DFT results

Within r2SCAN0, rock-salt LiCl [Fm-3m] is found to have a calculated lowest direct bandgap of 9.12 eV, a ρ of 2.13 g cm⁻³ and an energy above the lowest-energy combination of other phases of -2072 meV atom⁻¹. In experiments on it, the band gap is 9.4 eV (NaCl structure) and the density is 2.07 g/cm³ (rock-salt). LuOCl [C2/m] was studied in r²SCAN, where its calculated lowest direct bandgap equals 5.27 eV. LiLa4AuO8 [Cmmm] was studied in HSE06, where its calculated lowest direct bandgap equals 3.37 eV. LiAu3As2 [Cm] (ISPIN = 1) was studied in r²SCAN, where its calculated lowest direct bandgap equals 0.64 eV. AsClF4 [Cmcm] was studied in HSE06, where its calculated lowest direct bandgap equals 5.40 eV. K2HgI4 [Fd-3m] was studied in HSE06, where its calculated lowest direct bandgap equals 2.64 eV. Na3TiCl6 [P2_1/c] was studied in GGA-PBE, where its calculated lowest direct bandgap equals 0.18 eV. BeRuS2 [P3m1] was studied in r2SCANh, where its calculated lowest direct bandgap equals 1.84 eV, its ρ equals 4.91 g cm⁻³ and its energy above the lowest-energy combination of other phases equals 197 meV atom⁻¹. Within r2SCAN+U, Li2Ni3RuO8 [Cm] is found to have a calculated lowest direct bandgap of 0.67 eV. Within HSE06, Tl2Hg3Se4 [C2/c] is found to have a calculated lowest direct bandgap of 1.91 eV. In experiments on it, the optical gap is 1.57 eV (at an unstated temperature). Bi2O2(SeO3) [Cm] was studied in HSE06, where its calculated lowest direct bandgap equals 3.97 eV. NaLuS2 [R-3m] was studied in HSEsol, where its calculated lowest direct bandgap equals 4.21 eV, its ρ equals 5.12 g cm⁻³ and its energy above the lowest-energy combination of other phases equals -174 meV atom⁻¹. Within GGA-PBE, Tl2Ta4O11 [R32] (no spin) is found to have a calculated lowest direct bandgap of 2.86 eV. Within GGA-PBE, Be2C [Fm-3m] is found to have a calculated lowest direct bandgap of 4.14 eV. Within HSE06, LiBaP [P6_3/mmc] is found to have a calculated lowest direct bandgap of 1.68 eV. Within r2SCAN+U, YCrO4 [I41/amd] is found to have a calculated lowest direct bandgap of 0.62 eV.